Calculated properties

rhombohedral BaTiO₃ (R3m), +3% shear strain between [0001] and [11-20]
functional: GW (G0W0@LDA)
calculated direct band gap: 4.705 eV
observed: unstrained BaTiO3 (tetragonal, P4mm): smallest direct gap = 3.05 eV (single crystal, 298 K, from k^2 extrapolation, optical absorption edge)

alpha-B (R-3m), +3% uniaxial strain along [1-100], other dimensions held
functional: PBE0@PBE
calculated direct band gap: 3.261 eV
observed: B (amorphous): smallest direct gap = 2.08 eV (298 K, onset of direct absorption, tentative assignment, 0.37 um film, optical absorption)

rhombohedral As1 Mg6 Sb3 (R3̄m), at 3 GPa
functional: HSE06@PBE
calculated direct band gap: 0.823 eV

thortveitite-type Mg₂As₂O₇, -3% biaxial strain in the (010) plane
functional: PBE
calculated direct band gap: 3.326 eV

TiSiC2 (P63mc)
functional: PW91
calculated direct band gap: 1.025 eV

rhombohedral In₂O₃
functional: PW91
calculated direct band gap: 1.277 eV
observed: In2O3 (cubic, Ia-3): band gap = 2.8 eV

tetragonal Ga1 O6 Pb2 Sb1 (P4/mmm), -2% biaxial strain in the (100) plane
functional: PBE0@PBE
calculated direct band gap: 2.450 eV

triclinic S1 Se5 (P1), +2% uniaxial strain along [001], other dimensions held
functional: HSE06@PBE
calculated direct band gap: 1.853 eV

YAlO3 (R-3c), at 2 GPa
functional: WC
calculated direct band gap: 5.106 eV

tetragonal Ga1 O6 Sr2 Ta1 (I4/m)
functional: WC
calculated direct band gap: 4.050 eV

NaCl-type CsCl, at 6 GPa
functional: PBE
calculated direct band gap: 4.963 eV
observed: CsCl (Pm-3m) at ambient pressure: band gap = 8.3 eV

galena (PbS)
functional: GW (G0W0@PBE)
calculated direct band gap: 0.617 eV
observed: smallest direct gap = 0.41 eV (rocksalt, 300 K)

tetragonal S2 Te1 Zn3 (I4̄m2)
functional: PBEsol
calculated direct band gap: 1.139 eV

InGa2P2As (Imm2), +2.4% uniaxial strain along [100]
functional: HSE06@PBE
calculated direct band gap: 1.488 eV

monoclinic Al1 Ga3 O6 (Cm), +2% uniaxial strain along [010], other dimensions held
functional: HSE06@PBE
calculated direct band gap: 4.332 eV
observed: Al0.5Ga1.5O3 (alloy, monoclinic beta, C2/m): band gap = 5.15 eV (film, XPS energy loss onset)

Cd1 I2, 2D form
functional: PW91
calculated direct band gap: 2.647 eV

hexagonal S2 W1 (P6₃/mmc), +4.5% biaxial strain in the (0001) plane, other dimensions held
functional: GLLB-SC
calculated direct band gap: 1.482 eV
observed: unstrained S2 W1 (P63/mmc): smallest direct gap = 1.97 eV (spectroscopic ellipsometry)

monoclinic Ge5 P6 Si1 (Cm)
functional: PBE0@PBE
calculated direct band gap: 1.434 eV

monoclinic Al1 B2 Ga1 N4 (Cm), +3% uniaxial strain along [001]
functional: GW (G0W0@PBEsol)
calculated direct band gap: 5.195 eV

monoclinic Br4 Mg1 Zn1 (P2/m), on the lattice of MgZnCl4
functional: LDA
calculated direct band gap: 3.474 eV

4H-SiC, at 8 GPa
functional: GW (G0W0@PBE)
calculated direct band gap: 4.361 eV
observed: SiC (3C, F-43m) at ambient pressure: smallest direct gap = 6.0 eV (298 K)

trigonal Cd2 Mg6 S5 Se3 (P3m1)
functional: PBEsol
calculated direct band gap: 1.336 eV

hexagonal C2 Si1 Sn1 (P6₃mc), -0.8% biaxial strain in the (0001) plane
functional: GW (G0W0@PBE)
calculated direct band gap: 2.829 eV

As1 Br1 Zr1, 2D form, +2.4% uniaxial strain in its plane, at right angles to a shortest lattice vector
functional: PBE
calculated direct band gap: 1.660 eV

SnSi6Ge7 (R3), +1.6% biaxial strain in the (0001) plane, other dimensions held
functional: vdW-DF2
calculated direct band gap: 0.722 eV

antifluorite Li₂Te, at 1 GPa
functional: GW (G0W0@PBE)
calculated direct band gap: 4.719 eV

w-BN (P6₃mc), -0.75% biaxial strain in the (0001) plane
functional: PBE
calculated direct band gap: 8.316 eV
observed: BN (hexagonal (layered), P63/mmc): smallest direct gap = 6.42 eV (film, 300 K, photocurrent excitation spectroscopy)

BiSbSeTe2 (C2/m), +1.6% biaxial strain in the (100) plane
functional: GLLB-SC
calculated direct band gap: 0.211 eV

CsNiI3 (P63/mmc)
functional: r2SCANh
calculated direct band gap: 2.514 eV
largest local magnetic moment (spin contribution): 1.501 μB
observed: optical gap = 1.47 eV (powder, diffuse reflectance)

monoclinic Hg1 Mg1 S10 (C2/m)
functional: PBE0@PBE
calculated direct band gap: 1.633 eV

orthorhombic O6 Pb2 Sn1 Zr1 (Pmm2), +0.5% biaxial strain in the (001) plane
functional: HSE06@PBE
calculated direct band gap: 3.456 eV

4H-Si
functional: GW (G0W0@PBEsol)
calculated direct band gap: 1.851 eV
observed: Si (Fd-3m): smallest direct gap = 3.4 eV (300 K)